Computed values

Calculations on FeCoAl2 (Fm-3m) with PBEsol yield a theoretical band gap of 0.00 eV.
Calculations on Fe5Ni (C2/m, #12) with MEAM (force field) yield a bulk modulus of 172 GPa.
As measured, unstrained P4S5 (P21/m) has a volume of 23.20 Å³/atom (diffraction). With r²SCAN+D3(BJ), we obtain for beta-P4S5 (-0.75% [001] uniaxial strain) a volume of 22.7 Å³/atom.
With HSE06, we obtain for Ta3NbO10 (Pm, #6) a theoretical band gap of 4.36 eV.
Calculations on IrCu2NiAl4 (Pmm2, #25) with SevenNet-l3i5 (machine-learned potential) yield a lowest optical phonon at the zone centre (negative if imaginary) of -46.31 cm⁻¹.
In experiments on unstrained ScTe (P63/mmc), the volume is 24.71 Å³/atom (293 K, diffraction). Calculations on ScTe (P63/mmc, #194) (+3% [0001] uniaxial strain) with LDA yield a volume of 23.6 Å³/atom.
Calculations on AlB2-type NbB2 with LDA yield a density of states within about 0.2 eV of the Fermi level of 0.331 states/eV per atom and a mean Fermi velocity of 8.384 10⁵ m/s.
Calculations on a 2D sheet of BiScS3 with LDA yield an electron affinity of 4.72 eV.
Calculations on ZrNbN2 (P4/mmm, #123) (-0.75% [100] uniaxial strain) with PET-MAD-S 1.6 (machine-learned potential) yield an energy relative to the unstrained cell of 0.363 meV/atom and a uniaxial stress, positive in tension of -1.477 GPa.
Calculations on Cd2TiSnO6 (R3, #146) (+0.8% (0001) biaxial strain) with r2SCAN yield a strain normal to the (0001) plane of -0.845 %.
Calculations on ZrGeSi2O8 (C2/m, #12) (4 GPa) with AM05 yield a hole mass (harmonic mean over directions) of 1.481 m_e.
Calculations on Mg3CdZn4Te8 (Pm) with HSE06@PBE yield a theoretical band gap of 2.01 eV.